DFT results

Formula; Space group; Case; Theory; Remark; Electron effective mass [electron masses]; measured
ordered In₀.₅Sc₀.₅N; P3m1; keeping the YScN₂ lattice; vdW-DF2; -; 0.47; -
Pb₃ZrSn₂O₉; Pmm2; +0.5% (001) biaxial strain; PBEsol; -; 0.39; -
PbAl₂TiO₆; I4̄2m; under an applied pressure of 15 GPa; PBE; doubtful; 1.38; -
Al4P3As; P-4m2; -; PBE; -; 0.32; -
Ge₂Bi₂S₂Te₃; Cm; -; r2SCAN; doubtful; 0.22; -
CdGa₂S₄; Fd3̄m; -; LDA; -; 0.10; CdGa2S4 (I-4): electron mass 0.21 m_e (single crystal, along c, 10 K, analysis of measured exciton spectra)
ordered Mg₀.₅Zn₀.₅O; Cm; -2.4% axial strain in the [010] direction; r2SCAN; -; 0.30; -
chalcopyrite CuAlS₂; -; [100] axis strained by +4.5%, remaining dimensions unchanged; PBE; -; 0.20; unstrained CuAlS2 (I-42d): electron mass 0.12 m_e (single crystal, exciton reflectivity analysis)
ordered Ga₀.₂Al₀.₈P; R3m; +1% (0001) biaxial strain; PBEsol; -; 0.33; -
SiO₂; P6₂22; under an applied pressure of 2.5 GPa; LDA; -; 0.63; SiO2 (amorphous): electron mass 0.5 m_e (film, tunnelling effective mass, thermally grown thin oxide, Fowler-Nordheim tunnelling)
ordered Ge₀.₅Si₀.₅O₂; Cc; -1.6% (001) biaxial strain; PBE; -; 0.56; -
ZnInGaTe₄; C2; +3% (001) biaxial strain; PBEsol; -; 0.09; -
Pb2TiZrO6; P4/mmm; -; PBEsol; doubtful; 0.74; -
rock-salt AgBr; Fm-3m; -1% biaxial strain in the (111) plane; AM05; -; 0.19; unstrained AgBr (Fm-3m): electron mass 0.215 m_e
Ag₅PS₄Cl₂; Amm2; [001] axis strained by +3%, remaining dimensions unchanged; PBE+D3; -; 0.24; -
ordered W₀.₅Mo₀.₅Te₂; P3̄m1; biaxially strained by +1.6% in the (0001) plane, cell otherwise fixed; rev-vdW-DF2; doubtful; 0.79; -
Ga₃Se₂S; -; two-dimensional (2D) nanosheet; LDA; -; 0.17; -
KAgO; I4/mmm; sheared by +3% between the [110] and [001] axes; r2SCAN; -; 0.62; -
ZnHgSSe; P3m1; at 0.5 GPa; PBE; doubtful: the gap is so narrow that the bands may be inverted; 0.03; -
Cd₅HgS₆; P3m1; -; WC; -; 0.08; -
ordered Mg₀.₅Zn₀.₅SnO₃; R3; -; optB88-vdW+U; -; 0.25; -
CuI; P3m1; biaxially strained by +2% in the (0001) plane, cell otherwise fixed; PBE+D3; -; 0.23; unstrained CuI (cubic (Td)): electron mass 0.3 m_e (single crystal)
KTlTeCl₆; P4₂/mmc; -; LDA; -; 0.42; -
Cu₂PbO₂; C2/c; -1.5% (010) biaxial strain; SCAN; -; 0.41; -